DFT results

We ran GGA-PBEsol on ZrHf₃C₃Sn (P3m1) (at 6 GPa) and found that its volume per atom is 16.4 Å^3/atom.
We ran PBE+D3(BJ) on CuSbCl₂I₂ (P3m1) and found that its volume per atom is 27.8 Å^3/atom.
We ran r²SCAN on gold(I) oxide (Pn3̄m) and found that its volume per atom is 17.7 Å^3/atom.
When GeSi5N8 (Pm) (+2.4% uniaxial strain along [001]) is calculated with MACE-MPA-0 (machine-learned potential), the volume per atom is 11.0 Å^3/atom.
We ran GGA-PBE on AgK₅S₃ (P6̄2m) (under biaxial strain of +0.5% in the (0001) plane) and found that its volume per atom is 33.9 Å^3/atom.
We ran BLYP on cubic zirconium nitride and found that its volume per atom is 12.6 Å^3/atom. Experiment gives it a volume of 11.99 Å³/atom (diffraction).
When SiGe (P2₁/m) (under biaxial strain of +1% in the (001) plane) is calculated with r²SCAN, the volume per atom is 21.7 Å^3/atom.
When Sb₈Te₉ (R3̄m) (uniaxial [112̄0] strain of -2%) is calculated with PBE+D3(BJ), the volume per atom is 31.1 Å^3/atom. Experimentally, unstrained Sb8Te9 (R-3m) has a volume of 31.85 Å³/atom (293 K, diffraction).
When B2 LaMg (Pm-3m) is calculated with GGA-PBEsol, the volume per atom is 29.9 Å^3/atom. Measurements on LaMg (Pm-3m) find a volume of 31.17 Å³/atom (diffraction).
When TaNb2VO10 (Amm2) (-1% biaxial strain in the (100) plane) is calculated with GGA-PBEsol, the volume per atom is 16.0 Å^3/atom.
When NaSi₂N₃ (Cmc2₁) (uniaxial [010] strain of -1.6%) is calculated with PET-OMAD-S (machine-learned potential), the volume per atom is 10.5 Å^3/atom. Experiment gives unstrained NaSi2N3 (Cmc21) a volume of 10.59 Å³/atom (293 K, diffraction).
When Zr₂TiY (P3m1) (under biaxial strain of -1.5% in the (0001) plane) is calculated with PET-OMAD-S (machine-learned potential), the volume per atom is 22.2 Å^3/atom.
We ran GGA-PBEsol on bismuth vanadate (P4/nbm) (uniaxial [100] strain of +0.8%) and found that its volume per atom is 12.5 Å^3/atom. Experimentally, unstrained BiVO4 (Pbcn) has a volume of 13.46 Å³/atom (diffraction).
We ran TPSS on AuCu3-type lanthanum tristannide and found that its volume per atom is 27.2 Å^3/atom. When it is measured, the volume is 27.34 Å³/atom (diffraction).
When WHfO₅ (C2/m) (Cm-type order, 86% pairs of dissimilar atoms) is calculated with PET-OMat-S (machine-learned potential), the volume per atom is 14.5 Å^3/atom.
When NbBiC₂ (R3m) is calculated with r2SCAN+rVV10, the volume per atom is 19.3 Å^3/atom.
When Pd₂PrSb₂ (I4/mmm) is calculated with MACE-MPA-0 (machine-learned potential), the volume per atom is 23.0 Å^3/atom.
When YCd3 (Fm-3m) (at 1 GPa) is calculated with LDA, the volume per atom is 20.6 Å^3/atom. Experimentally, YCd3 (Fm-3m) at ambient pressure has a volume of 25.45 Å³/atom (diffraction).
When ZrVSiGe (Pmm2) (+2.4% biaxial strain in the (001) plane) is calculated with MACE-MPA-0 (machine-learned potential) (remark: doubtful: it relaxed to a cell whose proportions differ from the given one's by over 8%), the volume per atom is 17.1 Å^3/atom.
When Ti₂BiKO₆ (P4/mmm) is calculated with GGA-PBEsol, the volume per atom is 11.8 Å^3/atom.
We ran PET-OMAD-S (machine-learned potential) on TiHfSr₂O₆ (Pmm2) and found that its volume per atom is 12.9 Å^3/atom.
We ran rev-vdW-DF2 on 1T-platinum diselenide (P3̄m1) and found that its volume per atom is 20.6 Å^3/atom. In experiments on it, the volume is 20.18 Å³/atom (diffraction).
We ran GGA-PBEsol on Pt₃Co₂Si₁₀ (I4/mmm) (at 6 GPa) and found that its volume per atom is 14.0 Å^3/atom.
When Ga₃P₂As (P3m1) is calculated with LDA, the volume per atom is 20.5 Å^3/atom.